Simulation summary

CuSiF₆·4H₂O in P2₁/c by r2SCAN+U+rVV10 => bulk modulus 34 GPa
Tc₄Sr₃O₁₂ in Im3̄m by r²SCAN => bulk modulus 191 GPa
Mn₄Ti₃Sc in Im3̄m, NSP calculation by r²SCAN => bulk modulus 171 GPa
SnRhIn₆Cu₈O₁₆ in R3̄m by r²SCAN => bulk modulus 142 GPa
Mg4Si2O7F2 in Imm2 by r2SCAN+rVV10 => bulk modulus 59 GPa
Th3Ga2S2 in Immm by r²SCAN => bulk modulus 88 GPa
MgV₂B₂O₆ in Pnnm by r2SCAN+U => bulk modulus 145 GPa
rock-salt caesium hydride in Fm3̄m by r2SCAN+rVV10 => bulk modulus 11 GPa [experiment: bulk modulus = 8 GPa (powder, high-pressure X-ray diffraction)]
TiMgLiSbO₆ in R3 by r2SCAN+U => bulk modulus 129 GPa
Be₄BC₂ in R3̄m by r²SCAN => bulk modulus 213 GPa
Fe₈Ni₃TeO₁₈ in P3 by r2SCAN+U => bulk modulus 203 GPa
InCuNiCo₂Ti₃ in Pmm2 by r²SCAN => bulk modulus 151 GPa
zinc-blende manganese monoselenide by r²SCAN => bulk modulus 52 GPa
PdFeZr₂ in Fm3̄m by r²SCAN => bulk modulus 132 GPa
ReMn₃N₄ in I222 by r²SCAN => bulk modulus 118 GPa
MgLaSi₂ in I4₁/amd by r²SCAN => bulk modulus 75 GPa
Cu2SiSeS2 in Imm2 by r²SCAN => bulk modulus 82 GPa
AlNiFeTi in F4̄3m by r²SCAN => bulk modulus 166 GPa
PdNiCa₂NH in Pmmm by r²SCAN => bulk modulus 87 GPa
Tc₂SrK₂O₅F₂ in P2₁/m by r²SCAN => bulk modulus 57 GPa
NiYSi in P6̄m2 by r²SCAN => bulk modulus 112 GPa
NiBi₆Sr₅O₁₂Cl₆ in Amm2 by r2SCAN+rVV10 => bulk modulus 51 GPa
Au₃PdV in Cm by r²SCAN => bulk modulus 156 GPa
Na₄SnO₄ (sodium orthostannate) in P4̄2₁c by r²SCAN => bulk modulus 51 GPa